Calculated properties

According to SevenNet-l3i5 (machine-learned potential), monoclinic YScAlN3 (P21, no. 4) has a Hill-averaged shear modulus GH of 48.72 GPa and a VRH Young's modulus of 129.8 GPa.
At the PET-OMat-S (machine-learned potential) level, hexagonal HfZr5N6 (P-6m2, no. 187) shows a Hill-averaged shear modulus GH of 138.8 GPa, a VRH Young's modulus of 347.4 GPa, an elastic constant C11 of 441.8 GPa, an elastic constant C12 of 138.2 GPa, an elastic constant C13 of 116.5 GPa and an elastic constant C33 of 471.7 GPa.
According to PET-MAD-S 1.6 (machine-learned potential), tetragonal HfTiN2 (P4/mmm, no. 123) (on the lattice of HfZrN2) has a Hill-averaged shear modulus GH of 115.5 GPa, a VRH Young's modulus of 280.8 GPa, an elastic constant C11 of 314.7 GPa, an elastic constant C12 of 102.0 GPa, an elastic constant C13 of 73.71 GPa and an elastic constant C33 of 354.0 GPa.
According to DFT-PBEsol, cubic LiScCo4Se8 (F-43m, no. 216) has a Hill-averaged shear modulus GH of 25.75 GPa, a VRH Young's modulus of 69.94 GPa, an elastic constant C11 of 106.0 GPa, an elastic constant C12 of 70.38 GPa and an elastic constant C44 of 32.93 GPa.
According to SevenNet-0 (machine-learned potential), orthorhombic HfSO5 (Pnma, no. 62) has a Hill-averaged shear modulus GH of 38.16 GPa and a VRH Young's modulus of 103.0 GPa.
According to EAM (force field), orthorhombic Fe3Pt3Pd2Ni4 (Pmm2, no. 25) has a Hill-averaged shear modulus GH of 53.35 GPa, a VRH Young's modulus of 145.6 GPa, an isotropic Poisson ratio (VRH) of 0.364, a longitudinal wave speed cL in a polycrystal of 4.348 km/s, a polycrystalline transverse sound velocity of 2.009 km/s and a Debye temperature from elastic constants of 289.8 K.
At the MACE-MPA-0 (machine-learned potential) level, trigonal LuTiSO6 (P312, no. 149) shows a Hill-averaged shear modulus GH of 73.26 GPa, a VRH Young's modulus of 189.8 GPa, an elastic constant C11 of 270.6 GPa, an elastic constant C12 of 98.02 GPa, an elastic constant C13 of 105.5 GPa and an elastic constant C33 of 234.9 GPa.
At the rev-vdW-DF2 level, cubic SnBr4 (P-43m, no. 215) shows a Hill-averaged shear modulus GH of 4.01 GPa, a VRH Young's modulus of 9.87 GPa, an elastic constant C11 of 10.14 GPa, an elastic constant C12 of 4.08 GPa and an elastic constant C44 of 4.84 GPa.
According to SevenNet-0 (machine-learned potential), tetragonal NbW2 (I4/mmm, no. 139) has a Hill-averaged shear modulus GH of 38.63 GPa, a VRH Young's modulus of 110.4 GPa, an elastic constant C11 of 319.0 GPa, an elastic constant C12 of 250.3 GPa, an elastic constant C13 of 223.3 GPa and an elastic constant C33 of 296.2 GPa.
According to PET-OMat-S+D3(BJ) (machine-learned potential), monoclinic NaMg4LaP4 (P2/m, no. 10) has a Hill-averaged shear modulus GH of 38.39 GPa and a VRH Young's modulus of 94.34 GPa.
According to PET-OMat-S (machine-learned potential), TiWCu2 (P4/mmm) has a Hill-averaged shear modulus GH of 58.60 GPa, a VRH Young's modulus of 157.4 GPa, an elastic constant C11 of 227.9 GPa, an elastic constant C12 of 147.1 GPa, an elastic constant C13 of 134.0 GPa and an elastic constant C33 of 223.9 GPa.
According to PET-OMat-S (machine-learned potential), Na2NiCoAs2 (P-4m2) has a Hill-averaged shear modulus GH of 21.80 GPa, a VRH Young's modulus of 55.86 GPa, an elastic constant C11 of 88.05 GPa, an elastic constant C12 of 12.94 GPa, an elastic constant C13 of 33.37 GPa and an elastic constant C33 of 51.44 GPa.
At the DFT-PBE level, rock-salt BaS (Fm-3m, no. 225) shows a Hill-averaged shear modulus GH of 24.44 GPa, a VRH Young's modulus of 61.38 GPa, an elastic constant C11 of 90.31 GPa, an elastic constant C12 of 17.72 GPa and an elastic constant C44 of 18.66 GPa.
According to SevenNet-l3i5 (machine-learned potential), trigonal Rb2ZnPtCl6 (P-3m1, no. 164) has a Hill-averaged shear modulus GH of 4.56 GPa, a VRH Young's modulus of 12.52 GPa, an elastic constant C11 of 26.31 GPa, an elastic constant C12 of 11.65 GPa, an elastic constant C13 of 8.09 GPa and an elastic constant C33 of 42.77 GPa.
At the MACE-MPA-0 (machine-learned potential) level, Na6Se5O (P3) (remark: doubtful) shows a Hill-averaged shear modulus GH of 9.39 GPa, a VRH Young's modulus of 24.34 GPa, an isotropic Poisson ratio (VRH) of 0.297, a longitudinal wave speed cL in a polycrystal of 3.311 km/s, a polycrystalline transverse sound velocity of 1.780 km/s and a Debye temperature from elastic constants of 200.7 K.
At the MACE-MPA-0 (machine-learned potential) level, orthorhombic Ba2SrZr3O9 (Pmm2, no. 25) shows a Hill-averaged shear modulus GH of 78.69 GPa, a VRH Young's modulus of 200.0 GPa, an isotropic Poisson ratio (VRH) of 0.271, a longitudinal wave speed cL in a polycrystal of 6.644 km/s, a polycrystalline transverse sound velocity of 3.726 km/s and a Debye temperature from elastic constants of 498.0 K.
At the MACE-MPA-0 (machine-learned potential) level, wurtzite SiGe (P63mc, no. 186) shows a Hill-averaged shear modulus GH of 46.43 GPa, a VRH Young's modulus of 116.0 GPa, an E − E(Imm2) of 11.39 meV atom⁻¹, an isotropic Poisson ratio (VRH) of 0.249, a Vickers hardness HV from an empirical formula of 7.012 GPa and a longitudinal wave speed cL in a polycrystal of 6.032 km/s.
According to PET-OMat-S (machine-learned potential), hexagonal CdS (P63mc, no. 186) (on the lattice of CdSe) has a Hill-averaged shear modulus GH of 17.98 GPa, a VRH Young's modulus of 44.04 GPa, an elastic constant C11 of 52.08 GPa, an elastic constant C12 of 16.81 GPa, an elastic constant C13 of 11.52 GPa and an elastic constant C33 of 56.28 GPa. In the lab, unstrained CdS (P63mc) shows a Young's modulus of 45 GPa and a C11 of 90.7 GPa. In the lab, unstrained CdS (hexagonal, P63mc) shows a shear modulus of 15 GPa (293 K, polycrystal average from single-crystal data) and a C13 of 46.2 GPa (single crystal). In the lab, unstrained CdS (hexagonal, class 6mm, P63mc) shows a C33 of 93.8 GPa. In the lab, unstrained CdS (wurtzite, P63mc) shows a C12 of 58.1 GPa (300 K).
According to SevenNet-l3i5 (machine-learned potential), cubic PbHfO3 (Pm-3m, no. 221) (at 5 GPa) has a Hill-averaged shear modulus GH of 87.68 GPa, a VRH Young's modulus of 227.4 GPa, an elastic constant C11 of 355.2 GPa, an elastic constant C12 of 102.4 GPa, an elastic constant C44 of 68.39 GPa and an isotropic Poisson ratio (VRH) of 0.297.
At the DFT (r2SCAN) level, cubic perovskite SrHfO3 shows a Hill-averaged shear modulus GH of 110.1 GPa, a VRH Young's modulus of 274.4 GPa, an elastic constant C11 of 377.2 GPa, an elastic constant C12 of 81.90 GPa and an elastic constant C44 of 90.33 GPa. In experiments on SrHfO3 (orthorhombic perovskite, Pnma), the shear modulus is 87.9 GPa (ceramic, 298 K, 91% dense, ultrasonic pulse-echo) and the Young's modulus is 220 GPa (ceramic, 298 K, 91% dense, ultrasonic pulse-echo).
According to SevenNet-0 (machine-learned potential), cubic La2RuAlO6 (Fm-3m, no. 225) has a Hill-averaged shear modulus GH of 46.50 GPa, a VRH Young's modulus of 129.3 GPa, an elastic constant C11 of 267.1 GPa, an elastic constant C12 of 162.0 GPa and an elastic constant C44 of 42.84 GPa.
According to GFN1-xTB (tight binding), cubic C (Fd-3m, no. 227) has a Hill-averaged shear modulus GH of 508.3 GPa, a VRH Young's modulus of 1155 GPa, a ΔE relative to R-3m (form 1) of -212.4 meV atom⁻¹, an isotropic Poisson ratio (VRH) of 0.137 and a Vickers hardness HV from an empirical formula of 76.75 GPa. Measurements on C (Fd-3m) find a shear modulus of 536 GPa (diamond, Voigt average of single-crystal constants), a Young's modulus of 1140 GPa (single crystal, GHz ultrasonic interferometry), a Poisson's ratio of 0.07 (diamond, CVD) and a Vickers hardness of 10000 kgf/mm² (diamond, natural).
At the PET-OMat-S (machine-learned potential) level, hexagonal Mg10InPb (P-62m, no. 189) shows a Hill-averaged shear modulus GH of 11.66 GPa, a VRH Young's modulus of 31.38 GPa, an elastic constant C11 of 51.08 GPa, an elastic constant C12 of 26.89 GPa, an elastic constant C13 of 25.18 GPa and an elastic constant C33 of 49.23 GPa.
At the MACE-MPA-0 (machine-learned potential) level, monoclinic NaBiSn2O6 (C2/m, no. 12) shows a Hill-averaged shear modulus GH of 27.57 GPa, a VRH Young's modulus of 69.40 GPa, an isotropic Poisson ratio (VRH) of 0.259, a longitudinal wave speed cL in a polycrystal of 3.907 km/s, a polycrystalline transverse sound velocity of 2.229 km/s and a Debye temperature from elastic constants of 287.3 K.
At the PET-OMat-S (machine-learned potential) level, tetragonal PbSnO2Se (P4/mmm, no. 123) shows a Hill-averaged shear modulus GH of 45.57 GPa, a VRH Young's modulus of 116.0 GPa, an elastic constant C11 of 195.7 GPa, an elastic constant C12 of 93.84 GPa, an elastic constant C13 of 29.03 GPa and an elastic constant C33 of 118.7 GPa.
According to SevenNet-l3i5 (machine-learned potential), RuTaO4 (Cmmm) has a Hill-averaged shear modulus GH of 75.63 GPa and a VRH Young's modulus of 206.2 GPa.
At the PET-OMat-S (machine-learned potential) level, tetragonal Sc3Ta3Cd2 (P-4m2, no. 115) shows a Hill-averaged shear modulus GH of 36.46 GPa, a VRH Young's modulus of 96.85 GPa, an elastic constant C11 of 123.5 GPa, an elastic constant C12 of 79.54 GPa, an elastic constant C13 of 79.28 GPa and an elastic constant C33 of 122.4 GPa.
According to DFT-PBEsol, fcc Cu (remark: doubtful) has a Hill-averaged shear modulus GH of 62.14 GPa, a VRH Young's modulus of 166.8 GPa, an elastic constant C11 of 217.9 GPa, an elastic constant C12 of 154.6 GPa, an elastic constant C44 of 97.36 GPa and an isotropic Poisson ratio (VRH) of 0.342. In the lab, it shows a shear modulus of 48.3 GPa (fcc), a Young's modulus of 129.8 GPa (isotropic), a C11 of 168.4 GPa (single crystal, 300 K, adiabatic), a C12 of 122.1 GPa (single crystal, 298 K), a C44 of 75.7 GPa (fcc) and a Poisson's ratio of 0.35 (fcc, 293 K).
According to PET-OMat-S (machine-learned potential), orthorhombic ScCuSTe (Pmm2, no. 25) has a Hill-averaged shear modulus GH of 22.19 GPa, a VRH Young's modulus of 54.95 GPa, an isotropic Poisson ratio (VRH) of 0.238, a longitudinal wave speed cL in a polycrystal of 3.588 km/s, a polycrystalline transverse sound velocity of 2.103 km/s and a Debye temperature from elastic constants of 247.0 K.
According to EAM (force field), B2 WMo has a Hill-averaged shear modulus GH of 137.4 GPa, a VRH Young's modulus of 356.9 GPa, an E − E(Cmme) of 15.90 meV atom⁻¹, an isotropic Poisson ratio (VRH) of 0.299, a longitudinal wave speed cL in a polycrystal of 5.723 km/s and a polycrystalline transverse sound velocity of 3.067 km/s.
At the rev-vdW-DF2 level, rhombohedral PbSnBr4 (R-3m, no. 166) shows a Hill-averaged shear modulus GH of 7.02 GPa, a VRH Young's modulus of 18.32 GPa, an elastic constant C11 of 29.25 GPa, an elastic constant C12 of 12.18 GPa and an elastic constant C13 of 11.11 GPa.
According to DFT-PBE, cubic LaAlO3 has a Hill-averaged shear modulus GH of 129.3 GPa, a VRH Young's modulus of 317.1 GPa, an elastic constant C11 of 329.3 GPa, an elastic constant C12 of 124.8 GPa and an elastic constant C44 of 151.3 GPa.